[PBE+D3(BJ)] AuInPCl in Pmn2_1, no. 31: length of lattice vector a = 4.087 Å, length of lattice vector b = 8.922 Å, lattice parameter c = 4.877 Å, volumetric mass density = 7.064 g/cc, avg. NN distance r_NN = 2.409 Å
[DFT-PBEsol] NaAlSi in P4/nmm, no. 129: length of lattice vector a = 4.104 Å, lattice parameter c = 7.296 Å, volumetric mass density = 2.110 g/cc, avg. NN distance r_NN = 2.744 Å, shortest Na–neighbor distance in the first coordination shell = 3.110 Å, maximum first-shell bond length around sodium = 3.521 Å; vs measured: a = 4.135, c = 7.379 Å (diffraction)
[DFT-r2SCAN] GeSiO4 in P321, -1% biaxial strain in the (0001) plane: length of lattice vector a = 5.054 Å, lattice parameter c = 8.914 Å, volumetric mass density = 2.775 g/cc, avg. NN distance r_NN = 1.659 Å, shortest O–neighbor distance in the first coordination shell = 1.604 Å, maximum first-shell bond length around oxygen = 1.742 Å
[DFT-PBE] Ta2TiC3 in P-3m1, no. 164, biaxially strained by -1.5% in the (11-20) plane: length of lattice vector a = 3.113 Å, lattice parameter c = 7.545 Å, volumetric mass density = 11.56 g/cc, avg. NN distance r_NN = 2.177 Å, shortest C–neighbor distance in the first coordination shell = 2.162 Å, maximum first-shell bond length around carbon = 2.231 Å